Calculated properties

Within PBE, In$_3$AlCdMgS$_8$ in R3m is found to have a volume of 22.5 Å³ per atom. ordered SnS$_{0.5}$Te$_{1.5}$ in P2/m was studied in PBE+D3(BJ), where its volume equals 28.2 Å³ per atom. Within PBEsol, Fe6Ni2As3P in Pm is found to have a volume of 11.6 Å³ per atom. α-silver(II) fluoride was studied in r2SCAN+D3(BJ), where its volume equals 13.6 Å³ per atom. As measured, AgF2 (Pbca) has a volume of 13.59 Å³/atom (diffraction). Ni$_5$Co$_2$Fe in Pm was studied in EAM (force field), where its volume equals 11.0 Å³ per atom. Al$_6$CuAuLa$_2$ in P4mm was studied in PET-OMat-S (machine-learned potential), where its volume equals 20.4 Å³ per atom. Within PBE, ScLaTe in P4/nmm is found to have a volume of 28.1 Å³ per atom. MgLiH$_3$ in R3c was studied in PBE, where its volume equals 9.5 Å³ per atom. K$_2$O$_6$BrCl in R3m was studied in LDA, where its volume equals 15.0 Å³ per atom. rutile ruthenium dioxide was studied in PBEsol, where its volume equals 10.3 Å³ per atom. When it is measured, the volume is 10.45 Å³/atom (diffraction). Within PBE+D3(BJ), WCu$_2$S$_2$Se$_2$ in P2 is found to have a volume of 22.2 Å³ per atom. Within PBE, Ta3Nb3P4N2 in C2 is found to have a volume of 14.4 Å³ per atom. PdSe2 in Pa-3 was studied in r2SCAN, where its volume equals 20.2 Å³ per atom. Experimentally, PdSe2 (Pbca) has a volume of 21.20 Å³/atom (diffraction). ordered Cs$_{0.6}$K$_{0.4}$Cl in P4/mmm was studied in PBE, where its volume equals 33.5 Å³ per atom. NbTaAsP in Imm2 was studied in PBE, where its volume equals 16.8 Å³ per atom. Within rigid-ion Morse (force field), rutile-type ZrO2 in P42/mnm is found to have a volume of 12.8 Å³ per atom. As measured, ZrO2 (P21/c) has a volume of 11.72 Å³/atom (diffraction). GaAl4P5 in Imm2 was studied in r2SCAN, where its volume equals 20.5 Å³ per atom. Within SevenNet-l3i5 (machine-learned potential), Fe3C2 in I4/mmm (remark: doubtful: it relaxed to a cell whose proportions differ from the given one's by over 8%) is found to have a volume of 9.3 Å³ per atom. Within PET-OMat-S (machine-learned potential), Bh CoPt in P-6m2 is found to have a volume of 13.6 Å³ per atom. Measurements on CoPt (P4/mmm) find a volume of 13.34 Å³/atom (diffraction). Within SevenNet-l3i5 (machine-learned potential), PbFCl-type SrFCl is found to have a volume of 20.4 Å³ per atom. As measured, SrFCl (P4/nmm) has a volume of 19.74 Å³/atom (diffraction). Al$_2$Ga$_2$InAs$_5$ in Cm was studied in PBE, where its volume equals 24.7 Å³ per atom. CdZnMg$_{10}$O$_{12}$ in P-1 was studied in PBE, where its volume equals 10.0 Å³ per atom. Within r2SCAN, CdZnGe2O6 in R3 is found to have a volume of 10.6 Å³ per atom. Within EAM (force field), Co$_5$Fe$_2$ in C2/m is found to have a volume of 11.2 Å³ per atom. ordered Al$_{0.75}$Ga$_{0.25}$N in P-43m was studied in PBEsol, where its volume equals 10.7 Å³ per atom. delafossite CuInO$_2$ was studied in PBEsol, where its volume equals 13.7 Å³ per atom. When it is measured, the volume is 13.60 Å³/atom (diffraction). B2 cobalt aluminide was studied in PBE, where its volume equals 11.5 Å³ per atom. Within SevenNet-l3i5+D3(BJ) (machine-learned potential), InGa3As3Sb in Cm is found to have a volume of 25.6 Å³ per atom. AlInO$_3$ in R32 was studied in MACE-MPA-0 (machine-learned potential), where its volume equals 10.8 Å³ per atom. Within LDA, In2GaN3 in Cmc21 is found to have a volume of 13.8 Å³ per atom. Within PET-OMAD-S (machine-learned potential), NbV in Pm-3m is found to have a volume of 15.3 Å³ per atom. Within PBEsol, Si4Sn3Ge in Pm-3m is found to have a volume of 20.7 Å³ per atom.